Computed values

hexagonal ZrPtNiGa [P-6m2] by r²SCAN => density 10.83 g/cm³, mean distance to the nearest neighbour 2.577 Å, lattice constant a 4.179 Å, lattice constant c 8.411 Å, mean distance from the Zr site to its first shell of neighbours 2.872 Å
SnSi3 [P-4m2] by GGA-PBEsol => volume 23 Å³/atom
hexagonal CSi3 [P-6m2], +2.25% biaxial (0001) strain at constant perpendicular cell length by GFN1-xTB (tight binding) => calculated band gap 0.0 eV
monoclinic CsKLi2ZrSe4 [P2] by DD-PBE0 => calculated smallest direct gap 4.179 eV
CsKAuP [P21/m], at 2 GPa by r²SCAN (remark: doubtful) => static dielectric constant 11
tetragonal BaAg2Sn2 [I4/mmm], +1.5% biaxial strain parallel to (100) by PET-OMAD-S (machine-learned potential) => volume 26 Å³/atom; vs experiment: unstrained BaAg2Sn2 (I4/mmm): volume = 26.26 Å³/atom (diffraction)
tetragonal Li2TlAsO4 [I-42m] by r²SCAN => hole mass (harmonic mean over directions) 1.164 m_e
monoclinic MgZn5S2Se4 [Cm] by MACE-MPA-0 (machine-learned potential) => shear modulus (Hill average) 24.94 GPa, Young's modulus (Hill average) 65.53 GPa, Poisson's ratio (Hill average) 0.314, longitudinal speed of sound in a polycrystal 4.579 km/s, transverse speed of sound in a polycrystal 2.386 km/s, elastic Debye temperature 279.1 K
cubic InS (indium monosulfide) [F-43m] by rev-vdW-DF2 => formation energy -0.3 eV/atom; vs experiment: InS (Pnnm): formation enthalpy = -140 kJ/mol (298 K, thermochemical tables)
orthorhombic Co4AlIn2Ge [Pmmm], +3% biaxial strain parallel to (001) by GGA-PBEsol (remark: without LO-TO splitting) => highest zone-center phonon frequency 282 cm-1
triclinic BeCd3HgTe5 [P1] by r²SCAN => mean electron effective mass 0.10 m_e
rhombohedral AgCu [R-3m] by PET-OMAD-S (machine-learned potential) => volume 14 Å³/atom